Computed values

cubic BN, compare: structure
functional: PBEsol
volume in PBEsol: 5.86 Å³ per atom
formation energy in PBEsol: -1.348 eV per atom
experimental value: volume 5.91 Å³/atom (diffraction), formation enthalpy -266.9 kJ/mol (powder, 298.15 K, fluorine bomb calorimetry)